DFT results

Compound; Space group; Case; Method; Remark; Result; observed
β-Sn₃N₄; -; (0001)-oriented surface, 3.4-Å-thick slab; PET-OMat-S (machine-learned potential); -; surface energy 0.79 J/m2; -
Si₃Ge₅; P-43m; -; HSE06@PBE; -; calculated band gap 0.90 eV; -
In₅As₂Sb₃; I-4m2; (100)-oriented surface, 4.6-Å-thick slab; GGA-PBE; -; calculated band gap 0.86 eV; "bulk InAs0.4Sb0.6 (alloy, F-43m): optical gap = 0.1 eV (298 K, approximate composition of gap minimum; may be raised by Moss-Burstein shift, optical absorption)"
L12 PtNi₃; -; neutral B interstitial (Bᵢ), 32-atom supercell; GGA-PBE; -; "density of states within about 0.4 eV of the Fermi level 1.457 states/eV per atom; spin polarisation near the Fermi level -47.94 %; net spin moment of the cell 16.14 μB; largest spin moment on one atom 0.701 μB"; -
PtPd₂Ni₃Si₃; Amm2; (010)-oriented surface, 15.9-Å-thick slab; GGA-PBEsol; -; work function 4.68 eV; -
MgSnSSe; R3m; (11-20) surface, 7.8 Å film; GGA-PBE; -; ionization energy 4.79 eV; -
HfSiTe; P4/nmm; neutral Te-on-Si antisite, 24-atom cell; r²SCAN+D3(BJ); -; density of states within about 0.4 eV of the Fermi level 0.212 states/eV per atom; -
Na₂TaNbO₆; R3; -; MACE-MPA-0+D3(BJ) (machine-learned potential); -; "elastic constant C44 55.52 GPa; highest zone-centre vibration of the computed cell 924.0 cm⁻¹; Poisson's ratio (Hill average) 0.281; longitudinal speed of sound in a polycrystal 6.093 km/s; transverse speed of sound in a polycrystal 3.365 km/s; elastic Debye temperature 486.2 K"; -
La₂PI₂; P-3m1; -; optB88-vdW; -; density of states within about 0.2 eV of the Fermi level 0.356 states/eV per atom; -
hcp Mg; P63/mmc; (0001) surface, 12.8 Å film; GGA-PBEsol; -; surface energy 0.59 J/m2; Mg (P63/mmc): mean surface energy = 0.79 J/m²
Si₃GeSn₂; Imm2; (100)-oriented surface, H-passivated thin film, t = 6.2 Å; HSE; -; ionization energy 5.01 eV; -
NbMoTe₄; P-6m2; Sb dopant on a Te site (Sb_Te) (next to 3 Mo), +2.4% equibiaxial strain parallel to (0001), Sb doping level 6.25%; r²SCAN+rVV10; doubtful: the cells may differ in a second way, such as a distortion that only some of them made, so their differences needn't come from the stated change; density of states within about 0.4 eV of the Fermi level 0.478 states/eV per atom; -
α-cristobalite SiO₂; -; neutral O vacancy (V_O), 24-atom supercell; HSE06@PBE; -; "calculated widest gap near the Fermi level 6.907 eV; calculated gap between filled and empty levels 6.907 eV"; undoped SiO2 (phase not stated): band gap = 9.0 eV (indirect)
CuAl₃; C2/m; -; r²SCAN; -; density of states within about 0.2 eV of the Fermi level 0.332 states/eV per atom; -
FeNiZnSn; P4mm; -; GGA-PBE; -; volume 14.5 Å³/atom; -
Ba3Sr2CdO6; Pmmm; -; PBE+D3; -; mean electron effective mass 0.41 m_e; -
TiHfCN; R3m; (11-20)-oriented surface, 9.5-Å-thick slab; r²SCAN; -; calculated band gap 0.00 eV; -
wurtzite SiC; -; -; GFN1-xTB (tight binding); -; bulk modulus 203 GPa; SiC (β (3C), F-43m): bulk modulus = 225 GPa (298 K, from elastic constants)
orthorhombic GeS; -; free-standing 2D crystal, layer count 3; HSE06@PBE; -; calculated band gap 1.96 eV; GeS (Pnma): band gap = 1.6 eV (nanostructure, 60 layers, absorption edge)
CaC2-type LuC2; I4/mmm; (100) surface, 3.5 Å film; SevenNet-0 (machine-learned potential); -; surface energy 0.93 J/m2; -
TaNb₃P₄; C2; -; r²SCAN; -; volume 15.9 Å³/atom; -
Sc₄Zr₂TiO₁₂; R-3; -; r²SCAN; doubtful: it includes the strain energy of another functional's geometry; energy of mixing from Sc4Ti3O12 and Sc4Zr3O12 in the R-3 structure 22.12 meV/atom; -
Sr₅ZrTi₄O₁₅; R-3m; neutral Ti vacancy (V_Ti) (site 2 of 2), 25-atom supercell; GGA-PBE; -; "mean outward shift of the defect site's first shell of neighbours 0.121 Å; largest shift of a host atom 0.222 Å"; -
A-type Y₂O₃; P-3m1; (0001)-oriented surface, 17.4-Å-thick slab; LDA (VWN); doubtful: it includes the strain energy of another functional's geometry; surface energy 1.12 J/m2; Y2O3 (cubic, Ia-3): mean surface energy = 1.66 J/m² (surface enthalpy)
β-Ga₂Se₃; -; (010)-oriented surface, 18.0-Å-thick slab; GGA-PBE; -; ionization energy 5.45 eV; -
MnMoO₄; P2/c; neutral Mn-on-Mo antisite (Mn_Mo), 24-atom host supercell, chemical potentials taken from the elemental phases; r²SCAN+rVV10; "not the ground state; doubtful: it includes the strain energy of another functional's geometry"; formation energy -0.29 eV; -
SnGeBi₄Te₈; C2/m; -; r²SCAN+rVV10; -; mean spacing of the layers 14.06 Å; -
Na₅ClBr₄; I4/mmm; (100)-oriented surface, 8.4-Å-thick slab; GGA-PBE; -; calculated smallest direct gap 3.628 eV; -
TaSe2; C2/m; -; r²SCAN; -; density of states within about 0.2 eV of the Fermi level 0.394 states/eV per atom; -
TeSeO₆; P2₁/c; -; MACE-MPA-0+D3(BJ) (machine-learned potential); -; formation energy -0.69 eV/atom; -
Ba₂ScGaO₄F₂; I4/mmm; -; GGA-PBE; -; calculated band gap 3.66 eV; -
MgZnO2; R3m; (11-20) surface, 4.8 Å film; SevenNet-0 (machine-learned potential); -; surface energy 1.15 J/m2; -